Formula; Symmetry; Theory; Result; measured
Ca₁₂(SO)(O₂)₅F₁₂; P1, triclinic; r²SCAN; V/N 13.5 Å3/atom; -
Sc6AsS4; Cmcm; r²SCAN; "Wulff shape elongation 1.16; flatness of the minimum-surface-energy crystal shape 1.052; area fraction of the dominant facet family in the Wulff shape 50 %; Wulff-averaged surface energy 0.88 J m-2; formation energy at a particle size of 5 nm -1.694 eV per atom; Wulff crystal sphericity 0.88"; -
FeGaO3; R-3; HSE06; magnetization M 0.00 μB/atom; FeGaO3 (orthorhombic Pc2_1n, Pna21): saturation moment per atom = 0.09 μB (ceramic, 5 K, vibrating sample magnetometry)
Ag₂CdSiS₄; I4̄, tetragonal; HSE06; calculated Eg^dir 2.71 eV; Ag2CdSiS4 (Pmn21): band gap = 2.56 eV (powder, diffuse reflectance)